Simulation summary

| Crystal | Space group | measured | Theory | Volume per atom [Å³ per atom] |
|---|---|---|---|---|
| Cu3Au-type La3In | - | volume = 32.88 Å³/atom (diffraction) | DFT (r2SCAN) | 32.8 |
| C12H22CdN4O14 | P-1, triclinic | - | r2SCAN+rVV10 | 8.8 |
| Hf6BSb2 | P-62m | - | DFT (r2SCAN) | 19.7 |
| Sc10Ge3Te3 | P-62m, hexagonal | - | DFT (r2SCAN) | 21.3 |